DFT results

platinum diselenide, two-dimensional structure, +2.4% uniaxial strain in its plane, at right angles to a shortest lattice vector, other dimensions held by GLLB-SC (remark: doubtful) => mh* (harmonic average over directions) 1.475 m_e
α-quartz silicon dioxide (space group #152), +1.2% biaxial strain in the (0001) plane by PW91 => calculated lowest direct bandgap 5.988 eV [experiment: unstrained SiO2 (P42/mnm): optical gap 8.75 eV (single crystal, 290 K, optical absorption threshold)]